Li4Sr3Ge2N6 (C2/m): calculated and measured properties

Volume. Calculations give 12.75 Å³/atom with PBEsol, 12.53 Å³/atom with LDA, 12.84 Å³/atom with HSE06, 12.98 Å³/atom with r2SCAN+rVV10, 13.29 Å³/atom with BEEF-vdW, 12.54 Å³/atom with HSEsol, 12.9 Å³/atom with r2SCAN, 12.82 Å³/atom with r2SCANh, 13.25 Å³/atom with SevenNet-0 (machine-learned potential) and 13.21 Å³/atom with PBE. Experiment gives 12.94 Å³/atom (diffraction).